Simulation summary

compound, space group, system, experimental value, method, remark, result
TaRuCu4, F-43m, -, -, SevenNet-0 (machine-learned potential), -, atomic volume 12.9 Å^3/atom
AgSbF6, Fm-3m, -, -, DFT-LDA, -, computed Eg 1.11 eV
Fe5GaSi2, I4/mmm, -, -, PET-OMat-S (machine-learned potential), -, atomic volume 10.9 Å^3/atom
α-B2O3, P3121, started as P3121, formation enthalpy -1272 kJ/mol (hexagonal), DFT-LDA, doubtful: it includes the strain energy of another functional's geometry, E_form -2.67 eV/atom
Ru₉Co, "P6̄m2, No. 187", -, -, BLYP, -, DOS near EF (about ±0.2 eV) 0.883 states/eV per atom; spin polarization around the Fermi energy -3.96 %; maximum site-projected spin moment 1.129 Bohr magnetons
Mn₅Ge, "R32, No. 155", -, -, r²SCAN, not the ground state, DOS near EF (about ±0.2 eV) 0.579 states/eV per atom; spin polarization around the Fermi energy -22.21 %; maximum site-projected spin moment 3.670 Bohr magnetons
RuPd₂NiSi₄, "Pm, No. 6", -, -, AM05, -, computed Eg 0.00 eV
Zr₃CO, "R3̄, No. 148", -, -, SevenNet-0 (machine-learned potential), -, atomic volume 15.1 Å^3/atom
La₃Pt₃InGaSn, "Pm, No. 6", -, -, GGA-PBEsol, -, computed Eg 0.00 eV
C₁₀H₃₄N₄Rb₂O₂₂P₄, "P1̄, No. 2", -, -, DD-r2SCANH, -, computed minimum direct energy gap 7.796 eV
LaCu₂AsP, "Cmcm, No. 63", -, -, r²SCAN, -, E_form -0.80 eV/atom
Fe₂Pt₂Ni₃, "Cmmm, No. 65", "ε_[100] = +1%, uniaxial", -, BEEF-vdW, -, magnetic moment per atom 1.14 Bohr magnetons per atom
Ba₂MnNbO₆, "Fm3̄m, No. 225", moments aligned ferromagnetically, -, r2SCAN+rVV10, doubtful: it includes the strain energy of another functional's geometry, E_form -3.06 eV/atom
Na₂ScFeO₄, "P2/m, No. 10", -, -, GGA-PBEsol, -, magnetic moment per atom 0.62 Bohr magnetons per atom
AgCuCl6, P312, -, -, r²SCAN, -, ρ 3.750 g cm⁻³; average nearest-neighbor distance 2.355 Å; unit-cell edge length a 5.922 Å; lattice parameter c 5.600 Å; mean bond length between the Cl site and its 2 nearest neighbours 2.417 Å
MoAgCl₆, "R3̄, No. 148", "ε_[11̄00] = -1%, uniaxial", -, r²SCAN, -, computed Eg 0.00 eV
Sr₂AgSb, "Fm3̄m, No. 225", -, -, r2SCAN+D3(BJ), -, atomic volume 30.6 Å^3/atom
K2NiCl5, I4mm, -, -, GGA-PBEsol, -, compression modulus 16 GPa
TiIn₂AlO₆, "R3, No. 146", "+2% (0001) biaxial strain, out-of-plane dimension fixed", -, LAK, -, DOS near EF (about ±0.2 eV) 0.447 states/eV per atom; spin polarization around the Fermi energy 94.73 %; maximum site-projected spin moment 0.811 Bohr magnetons
Mg₃NbAu₄, "P4/mmm, No. 123", "+2% (001) biaxial strain, out-of-plane dimension fixed", -, PET-OMat-S (machine-learned potential), -, E_strained − E_unstrained 8.322 meV per atom; mean in-plane normal stress in the tension-positive convention 3.553 GPa
Ni₃AgCu₂Sn₂, "R3m, No. 160", -, -, HSE, doubtful: it includes the strain energy of another functional's geometry, E_form -0.03 eV/atom
Pb3SnTe4, C2/m, -0.5% biaxial strain in the (001) plane, -, CHGNet 0.3.0 (machine-learned potential), -, E_strained − E_unstrained 0.072 meV per atom; mean in-plane normal stress in the tension-positive convention -0.097 GPa
C₆H₇NTe₃, "P2₁/m, No. 11", -, -, HSE06+D3, -, CBM effective mass 1.36 m_e
LiMgIr₄Sn₄, "Pmm2, No. 25", -1.5% isotropic strain within the (001) plane, -, r²SCAN, -, DOS near EF (about ±0.2 eV) 0.369 states/eV per atom; mean in-plane normal stress in the tension-positive convention -2.619 GPa
rock-salt niobium monocarbide, "Fm3̄m, No. 225", +0.8% isotropic strain within the (110) plane, unstrained NbC (Fm-3m): volume 11.16 Å³/atom (diffraction), MEAM (force field), -, atomic volume 12.0 Å^3/atom
AgInGeS₄, "I4̄, No. 82", -, -, MACE-MPA-0+D3(BJ) (machine-learned potential), -, minimum optical phonon frequency ω_min at the Γ point (imaginary modes negative) 56.75 cm-1
Nb₂Ge, "I4/mcm, No. 140", -, -, GGA-PBEsol, -, atomic volume 16.7 Å^3/atom
tantalum disilicide, "Pnma, No. 62", -, -, optB88-vdW, -, DOS near EF (about ±0.4 eV) 0.439 states/eV per atom
YScAu₂Cd₂, "P4/mmm, No. 123", -, -, M06-SX, -, computed Eg 0.00 eV
TaTi3C2V2, Pmm2, -, -, r²SCAN, -, DOS near EF (about ±0.2 eV) 0.883 states/eV per atom
CoPt₂Ni₈, "C2/m, No. 12", +0.5% isotropic strain within the (010) plane, -, GGA-PBEsol, -, unit-cell edge length a 12.87 Å; b 3.560 Å; lattice parameter c 5.692 Å; ρ 12.18 g cm⁻³; average nearest-neighbor distance 2.447 Å; shortest Co–neighbor distance in the first coordination shell 2.449 Å
C₈H₅NiS₅, "P2₁, No. 4", at 6 GPa, -, r2SCAN+D3(BJ), -, magnetic moment per atom 0.05 Bohr magnetons per atom